DFT results

Formula  Space group  Case  experimental value  Theory  Remark  Result
Ni2CuSn(1 0 0) slab  Ama2  8.5 Å film  -  revPBE  -  D(E) averaged from about 0.2 eV below to about 0.2 eV above EF 0.656 states/eV per atom
B2CSe  -  ultrathin sheet  -  DFT (LDA)  -  computed band gap 0.47 eV
Fe2GeSi(0 0 1) slab  P2_1  4.5 Å film  -  DFT-PBEsol  -  work function φ 4.57 eV
FeB-type zirconium monosilicide(0 1 0) slab  -  9.4 Å film  -  DFT-PBEsol  -  mean nearest-neighbour distance 2.547 angstrom; film thickness measured between the outermost atomic centers 7.650 angstrom; minimum atomic pair distance r_min 2.400 angstrom
TaAs (tantalum arsenide)  I4_1md  (1 1 0) facet, 3.6 Å film  -  PW91  -  work function φ 4.31 eV
TaNbAsP  Imm2  -  -  DFT-PBE  without LO-TO splitting  highest Γ-point phonon frequency 371 cm^-1
MnAs (manganese arsenide)  Pnma  (1 0 0) facet, 5.4 Å film  -  DFT-PBE  -  net magnetization 1.42 μB/atom
Nb2AsP  Cm  -  -  DFT-PBE  -  D(E) averaged from about 0.4 eV below to about 0.4 eV above EF 0.297 states/eV per atom
polar orthorhombic hafnium dioxide  Pca2_1  -  HfO2 (monoclinic, P21/c): band gap 5.8 eV  SCAN  -  computed largest gap near EF 4.870 eV; computed E_LUMO − E_HOMO 4.870 eV
MgZnO2(11-20) slab  R3m  6.5 Å film  MgZnO2 (alloy, P63mc): band gap 4.5 eV (film)  DFT-r2SCAN  -  computed band gap 2.49 eV
Ag2CuSn  Pm  (010) surface, 20.6 Å film  -  optB88-vdW  -  work function φ 4.67 eV
CdGeO3 (cadmium metagermanate)  R-3c  substitutional antimony on the germanium site (Sb_Ge), 1 in 8  -  PBEsol+D3(BJ)  doubtful: it includes the strain energy of another functional's geometry  substitution energy 1.58 eV
MgScGaO4  R3m  -  -  DFT-r2SCAN  -  lattice parameter along the a axis 3.305 angstrom; c 25.05 angstrom; ρ 4.268 g/cc; mean nearest-neighbour distance 1.972 angstrom; minimum atomic pair distance r_min 1.909 angstrom
NbMoS4  P-6m2  substitutional titanium on the niobium site (Ti_Nb), 1 in 4  -  PBE+D3(BJ)  -  substitution energy -0.12 eV
SnGeSb4Te8  Cm  ultrathin sheet, 2 layers  -  PBE+D3(BJ)  -  cleavage energy Ecl 0.51 J/m²
Zr4Co4BiSb3  P-43m  neutral zirconium-site vacancy (V_Zr) (site 1 of 2), 24-atom cell  -  rSCAN  doubtful: the moment doesn't fit the electron count, so bands are partly filled on this k-mesh  computed largest gap near EF 0.490 eV; computed E_LUMO − E_HOMO 0.000 eV
CdZnO2(11-20) slab  P3m1  3.4 Å film  -  PBEsol+D3(BJ)  -  computed band gap 1.48 eV
B2 MgY(1 1 0) slab  -  8.1 Å film  -  DFT (LDA)  -  D(E) averaged from about 0.2 eV below to about 0.2 eV above EF 1.137 states/eV per atom
Pt6GeSi2  P-6  -  -  DFT-r2SCAN  -  heat of formation -0.56 eV per atom
Ti3Co2NiSi3  Amm2  -  -  DFT-r2SCAN  -  D(E) averaged from about 0.4 eV below to about 0.4 eV above EF 0.650 states/eV per atom
Ta2O5 (tantalum(V) oxide)  -  thin film exposing the (010) face, about 13 Å thick, with S for the outermost O  -  DFT-PBEsol  -  work function φ 4.26 eV
Ge2STe  Cm  (010) surface, 6.0 Å film  -  WC  -  computed lowest direct bandgap 1.030 eV
Ga2AlP2As  P3m1  substitutional selenium on the arsenic site (Se_As), 1 in 4  -  MACE-MPA-0+D3(BJ) (machine-learned potential)  -  substitution energy -0.31 eV
NbSnSeS3  Pm  ultrathin sheet, 2 layers  -  DFT (LDA)  -  work function φ 5.78 eV